Computed values

At the HSE level, V$_{3}$BC (Cmcm, No. 63) shows a density of states N(E) averaged over approximately E$_{F}$ ± 0.4 eV of 0.263 states/eV per atom.
According to GGA-PBEsol, the (001) surface of Y$_{4}$Ga$_{2}$N (I4/mmm, No. 139) (7.4 Å film) has a surface energy σ of 0.79 J m⁻².
At the rSCAN level, Na$_{5}$AgAs$_{2}$ (C2/m, No. 12) shows a theoretical bandgap of 0.76 eV.
At the r²SCAN level, the (10-10) surface of CuAuO$_{2}$ (P6$_{3}$/mmc, No. 194) (5.2 Å film) shows a surface energy σ of 0.50 J m⁻².
At the GGA-PBEsol level, the (110) surface of NiAlGe (F-43m) (5.9 Å film) shows a surface energy σ of 1.54 J m⁻².
According to r2SCAN+D3(BJ)-ATM, TiS (titanium monosulphide) (I4$_{1}$md, No. 109) has a cell volume per atom of 14.6 Å^3/atom. Experimentally, TiS (R-3m) has a volume of 14.86 Å³/atom (diffraction).
At the r²SCAN level, MnFePd$_{3}$Ni$_{3}$ (P4mm, No. 99) shows an a of 3.758 Å and a cell parameter along the c axis of 7.283 Å.
According to r²SCAN, Na substituting for Si in Cr$_{3}$Si (trichromium silicide) (Pm-3n, No. 223) (1 in 8) has a substitution energy of 6.73 eV.